Simulation summary

chalcopyrite GaCuS₂ / r2SCAN / harmonic mean of the directional hole effective masses: 0.453 m0 / modulus of rigidity (Hill average): 38.18 GPa / polycrystalline Young's modulus (Hill): 99.82 GPa / single-crystal elastic constant C11: 116.6 GPa / single-crystal elastic constant C12: 69.40 GPa [experimental value: hole mass = 0.69 m_e (single crystal, Hall-effect analysis)]
CuBSSe (space group Cc) / PBEsol / harmonic mean of the directional hole effective masses: 0.350 m0
C₆H₁₀O₆ (space group C2) / r2SCAN (remark: doubtful) / harmonic mean of the directional hole effective masses: 3.700 m0
GeCl3 (space group R-3) / HSE06+D3 (remark: doubtful) / harmonic mean of the directional hole effective masses: 2.452 m0